Formula & Symmetry & Case & Theory & Remark & Result & expt. \\
\hline
rhombohedral Li$_2$CdMn$_3$O$_8$ & R-3m & +1.5% biaxial strain in the (11-20) plane & MACE-MPA-0 (machine-learned potential) & - & volume 12.1 A^3/atom & - \\
rhombohedral TiWVC$_2$ & R3m & - & PET-OMat-S (machine-learned potential) & - & formation energy from the elements -0.49 eV atom⁻¹ & - \\
trigonal ordered Ta$_{0.375}$Nb$_{0.625}$N & P3m1 & - & PBEsol & - & formation energy from the elements -1.37 eV atom⁻¹ & - \\
4H-silicon carbide & P6$_3$mc & - & PBE & - & volume 10.5 A^3/atom & SiC (R3m): volume 10.35 Å³/atom (diffraction) \\
BaSrTi2O6 & R3m & -1% biaxial strain in the (0001) plane & PET-OMAD-S (machine-learned potential) & - & volume 12.1 A^3/atom & - \\
orthorhombic PbSnO$_2$ & Pma2 & +2% biaxial strain in the (001) plane, other dimensions held & rev-vdW-DF2 & doubtful: the k-points may have missed a band edge, or a crossing of bands & computed energy band gap 1.64 eV & - \\
VSe$_2$ (vanadium diselenide) & - & 2D form, +0.5% biaxial strain in its plane & PBEsol & not the ground state & strain energy 0.370 meV atom⁻¹; mean in-plane 2D stress (positive = tensile) 0.455 N/m & - \\
orthorhombic PdNiSi$_2$ & Pmm2 & -0.75% uniaxial strain along [001] & PBEsol & - & computed energy band gap 0.00 eV & - \\
hexagonal ordered W$_{0.5}$Mo$_{0.5}$Te$_2$ & P-6m2 & -0.8% biaxial strain in the (0001) plane & HSE06@PBE & - & computed energy band gap 1.09 eV & - \\
hexagonal In (indium) & P6/mmm & - & PBE & - & density of electronic states g(E) within roughly 0.2 eV on either side of the Fermi level 0.512 states/eV per atom & - \\
monoclinic La$_3$Sc$_2$As$_5$ & C2/m & at 6 GPa & PET-OMAD-S (machine-learned potential) & - & volume 23.4 A^3/atom & - \\
CuPt-ordered Ga$_{0.5}$Al$_{0.5}$As & - & +3% uniaxial strain along [1-100] & SCAN & - & strain energy 7.136 meV atom⁻¹; stress along the uniaxial loading direction (positive for tension) 3.371 GPa & - \\
tetragonal TiWCo$_6$ & P4/mmm & +2.25% biaxial strain in the (001) plane & PET-OMat-S (machine-learned potential) & - & volume 11.7 A^3/atom & - \\
orthorhombic ordered Ta$_{0.5}$Nb$_{0.5}$P & Imm2 & -1% uniaxial strain along [010] & PBE & - & strain energy 1.331 meV atom⁻¹; stress along the uniaxial loading direction (positive for tension) -2.493 GPa & - \\
rhombohedral ordered In$_{0.75}$Ga$_{0.25}$As & R3m & - & PBE & - & volume 28.2 A^3/atom & - \\
trigonal Ti$_3$Ta$_5$C$_4$ & P3m1 & -1% biaxial strain in the (0001) plane & r2SCAN & - & perpendicular strain ε$_⊥$ along the (0001) normal 0.555 % & - \\
ordered ReSe1.25Te0.75 & P3m1 & with the lattice vectors of W4Se5Te3 & LDA & doubtful & largest atomic spin magnetic moment 0.089 μ_B & - \\
trigonal In$_3$P$_2$Sb & P3m1 & - & PET-OMat-S (machine-learned potential) & - & K$_0$ 47 GPa & - \\
monoclinic ordered Sn$_{0.2}$Si$_{0.8}$C & Cm & - & PET-MAD-S 1.6 (machine-learned potential) & without LO-TO splitting & highest optical phonon frequency at Γ 857 cm-1 & - \\
orthorhombic Ag$_2$Co$_2$Ge$_2$O$_7$ & Ama2 & - & PBE+U & - & volume 14.2 A^3/atom & - \\
monoclinic H$_2$CoO$_2$ & Cm & on the lattice of H2CdO2 & PBEsol & - & net magnetic moment μ 0.60 μB/atom & - \\
GeInSbSe$_4$ & - & 2D form & HSE06@PBE & doubtful & CBM depth below vacuum 4.90 eV & - \\
ZrTaSe$_4$ & - & 2D form, +3.2% biaxial strain in its plane & LDA & - & density of electronic states g(E) within roughly 0.2 eV on either side of the Fermi level 0.434 states/eV per atom; strain energy 22.36 meV atom⁻¹; mean in-plane 2D stress (positive = tensile) 2.811 N/m & - \\
monoclinic TiPtSe$_4$ & P2/m & - & vdW-DF-cx & doubtful & density of electronic states g(E) within roughly 0.2 eV on either side of the Fermi level 0.251 states/eV per atom & - \\
monoclinic ScLuF$_6$ & P2/m & - & HSE06 & - & computed energy band gap 8.03 eV & - \\
Hf2SSe3 & C2 & - & PBE & - & volume 33.5 A^3/atom & - \\
byströmite (magnesium antimonate) & - & -1.5% biaxial strain in the (001) plane & PBE & - & perpendicular strain ε$_⊥$ along the (001) normal 0.916 % & - \\
tetragonal BaMgBiCl & P4/nmm & at 1 GPa & MACE-MPA-0 (machine-learned potential) & - & volume 35.6 A^3/atom & - \\
orthorhombic TiMo$_2$NbO$_8$ & Pmmm & - & PET-OMat-S (machine-learned potential) & doubtful: it relaxed to a cell whose proportions differ from the given one's by over 8% & K$_0$ 202 GPa & - \\
monoclinic In$_4$Ga$_2$P$_3$As$_3$ & Cm & +3.6% shear strain between [001] and [010] & PBEsol & doubtful: the gap is so narrow that the bands may be crossed or inverted & computed minimum direct energy gap 0.118 eV & - \\
γ′-TaCo$_3$ & - & - & PET-OMAD-S (machine-learned potential) & - & v$_L$ (polycrystal) 5.886 km s⁻¹; v$_t$ (polycrystal) 3.378 km s⁻¹; θ$_D$ from elastic constants 494.3 K & - \\
Zr2Si3C5 & R3m & - & SCAN & doubtful: it includes the strain energy of another functional's geometry & formation energy from the elements -0.15 eV atom⁻¹ & - \\